barium magnesium zinc germanide (Ba₄MgZn₃Ge₄) (I-42m, No. 121)
functional: PET-OMat-S (machine-learned potential)
formation energy: -0.47 eV per atom

aluminum gallium telluride (AlGaTe₃) (Cc, No. 9), under biaxial strain of -2% in the (100) plane
functional: HSE06
lattice constant a: 7.449 Å
lattice constant b: 12.41 Å
lattice constant c: 7.276 Å
density: 5.070 g/cm³
mean distance to the nearest neighbour: 2.583 Å
shortest distance from Te to its first shell of neighbours: 2.542 Å

scandium yttrium aluminum nitride (Sc₂YAl₂N₅) (R3m, No. 160)
functional: r²SCAN
hole mass (harmonic mean over directions): 0.429 m_e

delafossite CuInO₂, uniaxial strain ∥ [0001]: +0.5%
functional: PET-MAD-S 1.6+D3(BJ) (machine-learned potential)
volume: 13.5 Å³ per atom
lab value: unstrained CuInO2 (R-3m): volume 13.60 Å³/atom (diffraction)

Cu₂B₂Te₃S (C2, No. 5)
functional: PET-OMat-S (machine-learned potential)
lowest optical phonon at the zone centre (negative if imaginary): 55.98 cm⁻¹

In₄AlN₂Sb₃ (R3m, No. 160)
functional: r2SCAN+SOC
density of states within about 0.2 eV of the Fermi level: 0.193 states/eV per atom

Sr₃Ga₃Ge₂SbO₁₄ (P321, No. 150)
functional: r2SCAN+D3(BJ)
electron effective mass: 0.39 electron masses

NaMgAsO4 (I-4)
functional: SevenNet-0 (machine-learned potential)
elastic constant C44: 21.42 GPa
Poisson's ratio (Hill average): 0.313
longitudinal speed of sound in a polycrystal: 4.855 km/s
transverse speed of sound in a polycrystal: 2.533 km/s
elastic Debye temperature: 335.7 K